First-principles data

Crystal & Symmetry & Case & Theory & Result & observed \\
\hline
hexagonal MoHfS4 & P-6m2 & - & PBE+D3(BJ) & crystal density 5.811 g/cc; average nearest-neighbor distance 2.474 Å; a-axis length 3.324 Å; unit-cell parameter c 12.03 Å; avg. NN distance at the Hf site (6 neighbors) 2.507 Å & - \\
hexagonal BiVP2Br2 & P-6m2 & - & PBE+D3(BJ) & crystal density 5.613 g/cc; average nearest-neighbor distance 2.672 Å; a-axis length 3.627 Å; unit-cell parameter c 12.51 Å; avg. NN distance at the Bi site (6 neighbors) 3.055 Å & - \\
monoclinic CoPdNi2Ge4 & Pm & - & PBEsol & crystal density 8.685 g/cc; average nearest-neighbor distance 2.351 Å; a-axis length 5.402 Å; lattice parameter b 3.423 Å; unit-cell parameter c 5.927 Å; β (conventional cell) 90.45 ° & - \\
Sc2ZnAl & P4/mmm & - & PBEsol & crystal density 4.107 g/cc; average nearest-neighbor distance 2.866 Å; a-axis length 3.298 Å; unit-cell parameter c 6.778 Å; avg. NN distance at the Sc site (12 neighbors) 3.019 Å & - \\
monoclinic Sr2LaTaAs4 & C2/m & - & PBE & crystal density 6.181 g/cc; average nearest-neighbor distance 2.839 Å; a-axis length 14.49 Å; lattice parameter b 4.122 Å; unit-cell parameter c 7.266 Å; β (conventional cell) 100.3 ° & - \\
tetragonal Zr2HfSiO8 & I-4 & - & PBE & crystal density 6.579 g/cc; average nearest-neighbor distance 1.899 Å; a-axis length 4.987 Å; unit-cell parameter c 10.50 Å; avg. NN distance at the Hf site (4 neighbors) 2.045 Å & - \\
sphalerite zinc telluride & - & - & PBEsol & crystal density 5.777 g/cc; average nearest-neighbor distance 2.621 Å; a-axis length 6.054 Å; avg. NN distance at the Te site (4 neighbors) 2.621 Å & density = 5.636 g/cm³ (zincblende), a = 6.082 Å (zincblende, 298 K) \\
Mn3AlC & Pm-3m & - & PBEsol & crystal density 6.368 g/cc; average nearest-neighbor distance 2.036 Å; a-axis length 3.760 Å; avg. NN distance at the Mn site (2 neighbors) 1.880 Å & a = 3.869 Å (powder, X-ray diffraction) \\
monoclinic TiSi3O8 & C2 & - & PBEsol & crystal density 2.067 g/cc; average nearest-neighbor distance 1.635 Å; a-axis length 7.474 Å; lattice parameter b 7.515 Å; unit-cell parameter c 7.442 Å; β (conventional cell) 90.17 ° & - \\
tetragonal CoPt2Fe & P4/mmm & - & PBE & crystal density 15.21 g/cc; average nearest-neighbor distance 2.683 Å; a-axis length 3.828 Å; unit-cell parameter c 3.762 Å; avg. NN distance at the Pt site (12 neighbors) 2.691 Å & - \\
RuTaO4 & Cmmm & - & PBEsol & crystal density 8.633 g/cc; average nearest-neighbor distance 1.997 Å; a-axis length 6.487 Å; lattice parameter b 6.598 Å; unit-cell parameter c 3.110 Å; avg. NN distance at the Ru site (6 neighbors) 2.008 Å & - \\
Pb2CuCdO4 & P4/mmm & - & PBE & crystal density 7.897 g/cc; average nearest-neighbor distance 2.124 Å; a-axis length 3.858 Å; unit-cell parameter c 9.243 Å; avg. NN distance at the Cd site (2 neighbors) 1.987 Å & - \\
orthorhombic SiZr2TiO8 & Pmm2 & - & LDA & crystal density 5.319 g/cc; average nearest-neighbor distance 1.881 Å; a-axis length 3.365 Å; lattice parameter b 6.922 Å; unit-cell parameter c 5.179 Å; avg. NN distance at the Si site (8 neighbors) 2.126 Å & - \\
tetragonal MgTiO3 (magnesium metatitanate) & I4/mcm & - & PBE & crystal density 3.748 g/cc; average nearest-neighbor distance 1.999 Å; a-axis length 5.315 Å; unit-cell parameter c 7.538 Å; avg. NN distance at the Mg site (12 neighbors) 2.685 Å & MgTiO3 (R-3): density = 3.91 g/cm³ (298 K) \\
MnPSe3 & C2/m & - & rev-vdW-DF2 & crystal density 4.619 g/cc; average nearest-neighbor distance 2.317 Å; a-axis length 6.330 Å; lattice parameter b 10.98 Å; unit-cell parameter c 6.989 Å; β (conventional cell) 107.2 ° & - \\
trigonal CoAuSn2 & P-3m1 & - & PBEsol & crystal density 10.82 g/cc; average nearest-neighbor distance 2.605 Å; a-axis length 4.066 Å; unit-cell parameter c 5.286 Å; avg. NN distance at the Au site (8 neighbors) 2.769 Å & - \\
rhombohedral Pb2LaIrO6 & R-3 & - & PBE & crystal density 9.020 g/cc; average nearest-neighbor distance 2.145 Å; a-axis length 6.171 Å; unit-cell parameter c 14.09 Å; avg. NN distance at the Pb site (12 neighbors) 3.018 Å & - \\
tetragonal Hf2NbTiO8 & P-42m & - & PBEsol & crystal density 8.281 g/cc; average nearest-neighbor distance 1.959 Å; a-axis length 5.029 Å; unit-cell parameter c 4.961 Å; avg. NN distance at the Nb site (8 neighbors) 2.192 Å & - \\
bcc titanium & - & - & PBEsol & crystal density 4.806 g/cc; average nearest-neighbor distance 2.780 Å; a-axis length 3.210 Å; minimum distance from Ti to any other atom 2.780 Å & density = 4.4 g/cm³ (β, bcc, high-temperature phase), a = 3.32 Å (β, bcc, above 880 C) \\
zinc-blende ZrC & F-43m & - & r²SCAN & crystal density 5.199 g/cc; average nearest-neighbor distance 2.204 Å; a-axis length 5.090 Å; avg. NN distance at the Zr site (4 neighbors) 2.204 Å & ZrC (Fm-3m): density = 6.7 g/cm³ (theoretical density) \\
α-Sn & Fd-3m & +1% biaxial strain in the (001) plane & PBEsol & crystal density 5.629 g/cc; average nearest-neighbor distance 2.834 Å; minimum first-shell coordination distance d_min of Sn 2.834 Å; longest Sn bond length in the first coordination shell 2.834 Å; relative change in the (001) interplanar spacing -1.036 % & unstrained Sn (gray tin, Fd-3m): density = 5.765 g/cm³ \\
trigonal Pt2Ge3 & P-3m1 & - & PBE & crystal density 10.98 g/cc; average nearest-neighbor distance 2.592 Å; a-axis length 4.173 Å; unit-cell parameter c 6.095 Å; avg. NN distance at the Pt site (11 neighbors) 2.963 Å & - \\
tetragonal SrPbSn2O6 & I-42m & - & PBEsol & crystal density 7.805 g/cc; average nearest-neighbor distance 2.168 Å; a-axis length 5.681 Å; unit-cell parameter c 8.283 Å; avg. NN distance at the Sn site (6 neighbors) 2.062 Å & - \\
tetragonal MgZrO3 (magnesium zirconium trioxide) & I4/mcm & - & PBE & crystal density 4.276 g/cc; average nearest-neighbor distance 2.123 Å; a-axis length 5.626 Å; unit-cell parameter c 8.024 Å; avg. NN distance at the Zr site (6 neighbors) 2.079 Å & - \\